First-principles data

Crystal, Space group, System, Method, Remark, Result, observed
MnTe2 (manganese ditelluride), "P-3m1, No. 164", -, DFT (LDA), doubtful; without LO-TO splitting, top zone-centre optical mode 256 cm^-1, "MnTe2 (Pa-3): highest zone-centre phonon 183 cm⁻¹ (single crystal, polarised Raman scattering)"
Ba2LaRuO6, "P-1, No. 2", -, B3PW91, not the ground state, largest local spin magnetic moment μ_spin 2.156 μB, "ordered moment 1.96 μB (powder, for Ru, neutron diffraction)"
RbInO2, "R-3m, No. 166", -, DFT-PBEsol, -, static dielectric constant κ 11.2, -
Au3InAl2, "P4/mmm, No. 123", -, DFT-PBEsol, -, wavenumber of the lowest-lying optical phonon at the Brillouin zone centre (negative if imaginary) 14.96 cm^-1, -
ordered Bi2S2.5Te0.5, "C2/m, No. 12", -, TM, -, formation enthalpy -0.32 eV/atom, -
MoVB4, P6/mmm, -, hybrid DFT (HSE06), -, DOS near E_F (about ±0.2 eV) 0.297 states/eV per atom, -
Zn2PdNi, "P4/mmm, No. 123", -, vdW-DF2, -, wavenumber of the lowest-lying optical phonon at the Brillouin zone centre (negative if imaginary) 94.90 cm^-1, -
Pt4Ni6LiAu, "I4/mmm, No. 139", in the unit cell of Pt4Pd6LiAu, MACE-MPA-0 (machine-learned potential), without LO-TO splitting, top zone-centre optical mode 286 cm^-1, -
TaNbAsP, Pmm2, -, PBEsol+DMFT, -, maximum PM-phase persistent d-shell moment 0.066 μB; largest unscreened (instantaneous) d-shell local moment 1.726 μB; effective mass enhancement 1.045, -
ordered Ba0.75Ca0.25, "I4/mmm, No. 139", in the unit cell of Ba3Sr, rMS-RPBEl, -, DOS near E_F (about ±0.2 eV) 1.804 states/eV per atom; Fermi velocity averaged over the Fermi surface 1.947 10⁵ m/s, -
SrCaPt3Zn, "R3m, No. 160", "+1.5% strain along the [1-100] axis, no transverse cell relaxation", DFT-PBEsol, without LO-TO splitting, top zone-centre optical mode 221 cm^-1, -
VNbO4, "Cmm2, No. 35", -, hybrid DFT (HSE06), -, largest local spin magnetic moment μ_spin 1.633 μB, -
TiN (titanium nitride), -, -, DFT-PBEsol, -, B_0 300 GPa, bulk modulus 292 GPa
PtCu3Al4, "P4/mmm, No. 123", -, DFT (r2SCAN), -, wavenumber of the lowest-lying optical phonon at the Brillouin zone centre (negative if imaginary) 75.68 cm^-1, -
Ti3Co2Ir3, "P-62m, No. 189", "ε_[0001] = -1.2%, uniaxial", HISS, -, DOS near E_F (about ±0.2 eV) 0.623 states/eV per atom; energy relative to the unstrained structure 2.043 meV per atom; σ_uniaxial (tensile > 0) -4.018 GPa, -
Cu2CdSnSSe3, Cm, "+3% uniaxial strain along [010], other dimensions held", MACE-MPA-0 (machine-learned potential), -, wavenumber of the lowest-lying optical phonon at the Brillouin zone centre (negative if imaginary) 53.42 cm^-1, -